First-principles data

r²SCAN gives tetragonal TaFeGa5 [P4/mmm, No. 123] a DOS near E_F (about ±0.4 eV) of 0.468 states/eV per atom.
HSE gives hexagonal Mo2Ga2C [P6_3/mmc, No. 194] a bulk modulus B_0 of 176 GPa. When it is measured, the bulk modulus is 139 GPa (synchrotron X-ray diffraction in a diamond anvil cell).
HSE gives the tetragonal ThZn4 (100) surface [I4/mmm, No. 139] (8.4 Å thick) a computed energy gap of 0.00 eV.
r²SCAN predicts that As substituting for S (4-fold site) in YCuS2 [Pnma] (1 in 16) has a substitutional energy of 3.05 eV.